Calculated properties

O3-type NaRuO2, ε = -4.5% along [0001], all other strain components zero by RPBE => maximum local spin moment 0.823 μ_B
TlGe3VO9 (space group #188) by r²SCAN => maximum local spin moment 0.000 μ_B
Sr2TiMnO6 (space group P4/mmm), +1.6% biaxial strain in the (001) plane, other dimensions held by PBE (remark: not the ground state) => maximum local spin moment 2.681 μ_B, strain energy Es 6.491 meV atom⁻¹, avg. in-plane stress (+ = tension) 5.672 GPa
MnHgSSe (space group #156) by PBEsol => maximum local spin moment 4.250 μ_B
TiCo (space group Pm-3m), -4.5% biaxial strain in the (001) plane, other dimensions held by LDA (remark: not the ground state; doubtful) => maximum local spin moment 0.000 μ_B
Ni2GaPO6 (space group #63) by PBE+U => maximum local spin moment 1.810 μ_B
Mg2MnAlO5 (space group Ima2) by PBE+U => maximum local spin moment 3.870 μ_B
Mn4Ir7Ge6 (space group #229) by PBE => maximum local spin moment 3.790 μ_B; vs experimental value: ordered moment = 4.11 μB (for Mn, 10 K, neutron powder diffraction)
PrBi2O4I (space group #123), under an applied pressure of 16 GPa by PBE+U => maximum local spin moment 1.904 μ_B
Ba2RuNbO6 (space group #123) by HSE03 => maximum local spin moment 0.835 μ_B
NiAs-type manganese selenide, +1% isotropic strain within the (0001) plane by PBEsol => maximum local spin moment 4.073 μ_B
Mn3Sn (space group #194), +1.6% isotropic strain within the (0001) plane by PBE => maximum local spin moment 1.676 μ_B; vs experimental value: unstrained Mn3Sn (P63/mmc): ordered moment = 3 μB (for Mn, by neutron diffraction)